Simulation summary

We ran HSE06 on CsNaTe (space group P4/nmm, #129) and found that its calculated bandgap energy is 2.74 eV.

When a two-dimensional crystal of WS₂ (180°-twisted bilayer with S in the hollow position) is calculated with HSE06, the IP is 5.81 eV.

We ran MACE-MPA-0 (machine-learned potential) on TaNbW₄ (space group Cmme, #67) (2:2 superlattice) and found that its Hill-averaged shear modulus GH is 115.1 GPa, its E_VRH is 308.2 GPa, its isotropic Poisson ratio (VRH) is 0.339, its polycrystalline longitudinal sound velocity is 5.326 km s⁻¹, its polycrystalline shear wave velocity is 2.626 km s⁻¹ and its Debye temperature (elastic) is 343.1 K.

We ran LDA on Zn2GeSe4 (space group I-42m) and found that its V/N is 22.8 Å3/atom.

When CrMoN₂ (space group P3̄m1, #164) is calculated with MACE-MPA-0 (machine-learned potential), the bulk elastic modulus is 411 GPa.

When a two-dimensional crystal of CrPI is calculated with rev-vdW-DF2, the calculated bandgap energy is 0.00 eV.

We ran HSE06 on a two-dimensional crystal of PbHgTe₂ (two monolayers stacked with a 180° twist, tellurium above tellurium) (remark: doubtful: the k-mesh, or the interpolation on it, may be too coarse) and found that its calculated direct band gap is 0.863 eV.

We ran PBE on FeCoPtNi (space group Pmmm, #47) and found that its electronic density of states near the Fermi level (within about 0.4 eV) is 0.826 states/eV per atom, its spin polarization P close to the Fermi level is -46.35 % and its largest on-site spin moment is 2.916 μB.

When TiNbTa₂Si₈ (space group C222, #21) (1:1 superlattice) is calculated with WC (remark: doubtful: it includes the strain energy of another functional's geometry), the formation enthalpy is -0.57 eV atom⁻¹.

When a sheet of InS is calculated with r²SCAN+D3(BJ) (remark: doubtful: it includes the strain energy of another functional's geometry), the formation enthalpy is -0.71 eV atom⁻¹.

We ran LDA on Pt2S2SeTe (space group Pm) and found that its electronic density of states near the Fermi level (within about 0.4 eV) is 0.237 states/eV per atom.

When Cs2PdC2 (space group P-3m1) is calculated with r2SCAN (remark: doubtful), the hole conductivity effective mass (directional harmonic mean) is 0.613 m0.

When a two-dimensional crystal of LuTlPI (parallel-stacked bilayer, Tl on top of Lu) is calculated with rVV10 (remark: doubtful), the electron affinity is 4.05 eV.

When HfSSe (space group P3m1, #156) is calculated with PBE+D3(BJ), the Hill-averaged shear modulus GH is 27.56 GPa, the E_VRH is 66.72 GPa, the C11 is 132.9 GPa, the C12 is 25.63 GPa, the C13 is 8.74 GPa and the C33 is 44.98 GPa.

We ran HSE06 on a two-dimensional crystal of VPO₃ (remark: doubtful: a missing or small moment may come from starting with too little spin, or none) and found that its IP is 5.71 eV.

We ran optB88-vdW on Pt₂NiPdGe₄ (space group P2₁, #4) (2:2 superlattice) and found that its V/N is 16.4 Å3/atom.

When a two-dimensional crystal of WSeTe (bilayer, parallel stacking, Te above a hollow site) is calculated with rev-vdW-DF2, the calculated bandgap energy is 0.93 eV.

We ran PBE on SnGeTeSe (space group Cm) (2 + 2 superlattice) and found that its V/N is 28.4 Å3/atom.

When ZrTiTa₂W₂ (space group Pmma, #51) (1:1 superlattice) is calculated with PBEsol, the V/N is 17.6 Å3/atom.

We ran MACE-MPA-0 (machine-learned potential) on WMoP₂SbAs (space group Cm, #8) (1:1 superlattice) and found that its Debye temperature (elastic) is 369.3 K.

We ran r²SCAN+D3(BJ) on HfZrS₂SeTe (space group Cm, #8) (1:1 superlattice) and found that its electronic density of states near the Fermi level (within about 0.4 eV) is 0.150 states/eV per atom.

When TaNbCN (space group Pmm2, #25) (2:2 superlattice) is calculated with r2SCAN, the crystallographic density Dx is 11.14 g/cc, the mean nearest-neighbour (NN) spacing is 2.217 Å, the lattice parameter a is 3.000 Å, the unit cell dimension b is 11.47 Å, the lattice parameter c is 5.197 Å and the average bond length from N to its 6 closest atoms is 2.255 Å.

When AgCuNiIn (space group P4/mmm, #123) (1:1 superlattice) is calculated with PBE, the formation enthalpy is 0.04 eV atom⁻¹.

When Li2TaNbO6 (space group R3) (2 + 2 superlattice) is calculated with MACE-MPA-0 (machine-learned potential), the V/N is 11.0 Å3/atom.

We ran LDA on a two-dimensional crystal of WSe₂ (bilayer, 0° twist, Se atop Se) and found that its calculated bandgap energy is 1.48 eV.

When a two-dimensional crystal of MoSe₂ (bilayer, 0° twist, Se atop Se) is calculated with LDA, the electron affinity is 4.13 eV.

When a two-dimensional crystal of MoTe₂ (bilayer, one layer rotated by 180°, Te directly above Mo) is calculated with r²SCAN+rVV10, the IP is 4.88 eV.

When α-BeBr₂ is calculated with PBE+D3(BJ), the V/N is 26.3 Å3/atom. When it is measured, the volume is 26.77 Å³/atom (diffraction).

When HfCoNi (space group P4̄m2, #115) (2:2 superlattice) is calculated with PBE, the net magnetization is 0.16 Bohr magnetons per atom.

We ran PBEsol on CdZnSeTe (space group Pmm2) and found that its formation enthalpy is -0.48 eV atom⁻¹.

We ran optB88-vdW on C15 HfCo2 (space group Fd-3m) and found that its electronic density of states near the Fermi level (within about 0.4 eV) is 1.362 states/eV per atom, its spin polarization P close to the Fermi level is -9.59 % and its largest on-site spin moment is 0.201 μB.

When ferroelectric LiNbO₃ (space group R3c, #161) is calculated with GLLB-SC (remark: doubtful), the electron effective mass m* is 1.28 m0.